When unstrained RbBr (Fm-3m) is measured, the static permittivity is 5 (at 2 MHz). At the PBEsol level, rock-salt RbBr ((001) in-plane biaxial strain of +2%, no out-of-plane cell relaxation) shows a static k value of 5.9.
At the PBE+D3(BJ) level, Al2SeS in #160 shows a static k value of 8.3.
Experiment gives unstrained ZnO (P63mc) a static permittivity of 8.5 (300 K). According to PBE, zincite (ZnO) ([0001]–[11-20] shear strain: +5.4%) (remark: doubtful) has a static k value of 11.4.
According to PBE, AlBN2 in #156 (20 GPa) has a static k value of 8.9.
At the PBE level, Al3P2As in #156 ((0001) in-plane biaxial strain of +2.4%, no out-of-plane cell relaxation) shows a static k value of 11.2.
At the PBE level, ScInN2 in #164 (under uniaxial strain of +1.2% in the [0001] direction) (remark: doubtful) shows a static k value of 50.4.
In the lab, unstrained BN (phase not stated) shows a static permittivity of 4 (ceramic, at 1 MHz). At the PBEsol level, wurtzite BN ((10-10) in-plane biaxial strain of +1.5%, no out-of-plane cell relaxation) shows a static k value of 7.0.
Experimentally, unstrained GaP (zincblende, F-43m) has a static permittivity of 11.1 (298 K). According to PBEsol, wurtzite GaP in #186 (under uniaxial strain of -2.4% in the [0001] direction) (remark: doubtful) has a static k value of 12.2.
At the PBE level, SnSiO4 in #65 ((100) biaxial strain, ε = -1.6%) shows a static k value of 12.4.
According to r2SCAN+D3(BJ)-ATM, SiSSe in #156 ([1-100]–[0001] shear strain: +2.25%) has a static k value of 11.9.
According to PBE, wurtzite CuH has a static k value of 14.0.
According to PBEsol, Al4PSb2As in Pm (remark: doubtful) has a static k value of 12.6.
Experimentally, unstrained KMgF3 (Pm-3m) has a static permittivity of 5.39 (single crystal, infrared reflectivity at room temperature). At the PBEsol level, perovskite KMgF3 in #221 ((001) biaxial strain, ε = +3%) shows a static k value of 8.3.
According to PBEsol, HfSiC2 in #186 (remark: doubtful) has a static k value of 19.0.
At the r2SCAN level, anti-Ruddlesden–Popper Ca4As2O shows a static k value of 23.3.
According to PBEsol, Li4NCl in #166 ((0001) biaxial strain, ε = -1%) has a static k value of 9.2.
Measurements on unstrained MoS2 (2H, P63/mmc) find a static permittivity of 6.28 (single crystal, along c, 298 K, derived from single-oscillator fit, infrared reflectance). According to PBE+D3(BJ), rhombohedral MoS2 ((0001) biaxial strain, ε = +1%) has a static k value of 13.4.
According to PBEsol, HfGeO4 in P-421m has a static k value of 24.2.
At the PBEsol level, alpha-LiFeO2-type LiInO2 ((001) biaxial strain, ε = +3.6%) shows a static k value of 30.9.
Measurements on AlSb (F-43m) find a static permittivity of 12.04. At the PBE level, AlSb in F-43m (remark: doubtful) shows a static k value of 13.3.
In experiments on unstrained ZrO2 (phase not stated), the static permittivity is 25. At the PBEsol level, rutile-type ZrO2 ((001) biaxial strain, ε = -0.5%) shows a static k value of 35.0.
According to PBEsol, K4CdP2 in #166 (under uniaxial strain of +1.6% in the [11-20] direction) (remark: doubtful) has a static k value of 8.6.
When AgI (sphalerite, F-43m) is measured, the static permittivity is 10. At the PBE level, rock-salt AgI (remark: doubtful) shows a static k value of 24.6.
At the r2SCAN+D3(BJ)-ATM level, GaAl3As4 in #38 shows a static k value of 10.9.
At the PBEsol level, BeSeO4 in #82 shows a static k value of 4.9.
At the PBEsol level, Mg2STe in #156 shows a static k value of 8.1.
At the PBEsol level, MgZnSe2 in #156 shows a static k value of 8.8.
Experimentally, unstrained AlN (hexagonal, P63mc) has a static permittivity of 8.5. According to PBE, 2H-AlN (under uniaxial strain of -1.5% in the [11-20] direction) has a static k value of 8.6.
In experiments on unstrained MgF2 (P42/mnm), the static permittivity is 5.5. At the PBEsol level, rutile MgF2 (uniaxially strained by -4.5% along [100], zero transverse strain) shows a static k value of 5.2.
According to r2SCAN, LiHS in #40 ([001]–[010] shear strain: +6.75%) has a static k value of 5.4.
At the r2SCAN level, In2GaAl3N6 in #156 (10 GPa) shows a static k value of 9.3.
At the PBE level, Ba2NF in P-3m1 (+1.5% biaxial strain in the (0001) plane) shows a static k value of 26.3.